{"formula": "HgZn3Se4", "sg": "Cm", "xc": "r2SCAN", "V/N [Å^3/atom]": 24.3}
{"formula": "Ga2AuAgZr8", "sg": "P422", "xc": "SG4", "V/N [Å^3/atom]": 20.2}
{"formula": "ZnNaKTe2", "sg": "I-4m2", "xc": "PBEsol", "V/N [Å^3/atom]": 30.4}
{"formula": "LuScTe3", "sg": "Cmc21", "xc": "rVV10", "V/N [Å^3/atom]": 32.6}
{"formula": "Ag4HfMg", "sg": "Cmmm", "case": "at 6 gigapascals", "xc": "SevenNet-l3i5 (machine-learned potential)", "V/N [Å^3/atom]": 17.6}
{"formula": "Sn7C", "sg": "Pmm2", "xc": "PBEsol", "V/N [Å^3/atom]": 29.1}
{"formula": "LaTa2Ge2", "sg": "I4/mmm", "xc": "mBEEF", "V/N [Å^3/atom]": 20.1}
{"formula": "InLaC", "sg": "P4/nmm", "xc": "MACE-MPA-0 (machine-learned potential)", "remark": "doubtful: it relaxed to a cell whose proportions differ from the given one's by over 8%", "V/N [Å^3/atom]": 24.6}
{"formula": "LiNaKAs", "sg": "R3m", "xc": "LDA", "V/N [Å^3/atom]": 26.0}
{"formula": "GaGeO3", "sg": "P-31m", "case": "ε_[11-20] = -3.6%, uniaxial", "xc": "SevenNet-0 (machine-learned potential)", "V/N [Å^3/atom]": 12.9}
{"formula": "zinc metagermanate (ZnGeO3)", "sg": "Amm2", "xc": "r2SCAN", "V/N [Å^3/atom]": 14.2}
{"formula": "fluorite-type nickel disilicide", "experiment": "volume = 13.17 Å³/atom (diffraction)", "xc": "HISS", "V/N [Å^3/atom]": 12.7}
{"formula": "Mg2Cd2SSe3", "sg": "Amm2", "xc": "r2SCAN", "V/N [Å^3/atom]": 26.6}
{"formula": "GaCoRuHf", "sg": "F-43m", "xc": "PET-OMat-S (machine-learned potential)", "V/N [Å^3/atom]": 14.6}
{"formula": "Ga2NiRhBa", "sg": "I-4m2", "xc": "PBEsol", "V/N [Å^3/atom]": 19.7}
{"formula": "In2GeS", "sg": "R-3m", "xc": "MS0", "V/N [Å^3/atom]": 22.5}
{"formula": "defect stannite ZnIn2Se4", "sg": "I-42m", "experiment": "ZnIn2Se4 (I-4): volume = 26.60 Å³/atom (diffraction)", "xc": "MACE-MPA-0 (machine-learned potential)", "V/N [Å^3/atom]": 28.8}
{"formula": "Al6Zr2Sc", "sg": "P6/mmm", "xc": "PET-OMat-S (machine-learned potential)", "V/N [Å^3/atom]": 18.2}
{"formula": "Cu2AlInSe4", "sg": "I-4", "xc": "PBEsol", "V/N [Å^3/atom]": 22.7}
{"formula": "wurtzite boron antimonide", "xc": "PET-OMat-S+D3(BJ) (machine-learned potential)", "V/N [Å^3/atom]": 17.8}
{"formula": "ZnHgMg2S4", "sg": "P3m1", "xc": "HISS", "V/N [Å^3/atom]": 22.5}
{"formula": "AgNi2In", "sg": "P63/mmc", "xc": "r2SCAN", "V/N [Å^3/atom]": 15.1}
{"formula": "MgAgCsTe2", "sg": "I-4m2", "case": "ε_[100] = +3%, uniaxial", "xc": "PBEsol+D3(BJ)-ATM", "V/N [Å^3/atom]": 30.5}
{"formula": "Mo6Ta4TiZr", "sg": "C2/m", "xc": "rMS-RPBEl", "V/N [Å^3/atom]": 16.7}